{"formula": "kalsilite (KAlSiO4)", "sg": "P63", "xc": "PET-OMat-S (machine-learned potential)", "cell volume per atom [Å^3/atom]": 15.0, "expt.": "volume = 14.35 Å³/atom (diffraction)"}
{"formula": "B2 CoFe", "case": "at 12 GPa", "xc": "GGA-PBE", "density of states within about 0.2 eV of the Fermi energy [states/eV per atom]": 0.676, "spin polarization near EF [%]": -59.45, "maximum atom-resolved spin moment [μ_B]": 2.779, "expt.": "Fe0.5Co0.5 (B2, Pm-3m) at ambient pressure: ordered moment = 3 μB (for Fe, ordered alloy, approximate value, polarised neutron diffraction)"}
{"formula": "WGeSi", "sg": "Ibam", "case": "-1.2% uniaxial strain along [010]", "xc": "GGA-PBE", "density of states within about 0.4 eV of the Fermi energy [states/eV per atom]": 0.193}
{"formula": "HfZrC2", "sg": "R-3m", "xc": "r²SCAN", "density of states within about 0.4 eV of the Fermi energy [states/eV per atom]": 0.133}
{"formula": "Ti2Mo3Co3", "sg": "Amm2", "xc": "WC", "density of states within about 0.2 eV of the Fermi energy [states/eV per atom]": 1.360}
{"formula": "BaPbH6", "sg": "R-3m", "xc": "GGA-PBEsol", "cell volume per atom [Å^3/atom]": 13.2}
{"formula": "InN (indium(III) nitride)", "case": "+0.5% biaxial strain in the (0001) plane", "xc": "SevenNet-l3i5 (machine-learned potential)", "strain energy per atom [meV per atom]": 0.579, "average in-plane stress (tensile positive) [GPa]": 1.143}
{"formula": "GeZn5O6", "sg": "P3m1", "xc": "HSE06@PBE", "calculated minimum direct band gap [eV]": 2.439}
{"formula": "Bi2S3 (bismuth trisulfide)", "sg": "R-3m", "xc": "PBE+D3", "cell volume per atom [Å^3/atom]": 26.1, "expt.": "Bi2S3 (Pnma): volume = 25.35 Å³/atom (diffraction)"}
{"formula": "15R-carborundum", "sg": "R3m", "xc": "GGA-PBE", "frequency of the lowest Γ-point optical mode (negative values denote imaginary frequencies) [cm-1]": 162.8, "mean high-frequency relative permittivity": 7.114, "long-wavelength index of refraction (isotropic average)": 2.667, "birefringence (ne − no)": 0.049, "expt.": "electronic permittivity = 6.52 (15R, in the basal plane, 300 K), refractive index = 2.65 (15R, in the basal plane); SiC (15-layer polytype, R3m): size of the birefringence = 0.0474 (doped, at 584 nm, interference fringes in a prism)"}
{"formula": "Ca4PBiO", "sg": "I4mm", "xc": "PET-MAD-S 1.6 (machine-learned potential)", "cell volume per atom [Å^3/atom]": 24.3}
{"formula": "Cs3YBr6", "sg": "Fm-3m", "xc": "r²SCAN", "a [angstrom]": 12.32, "mass density [g/cc]": 3.434, "average distance from each atom to its closest neighbor [angstrom]": 3.157}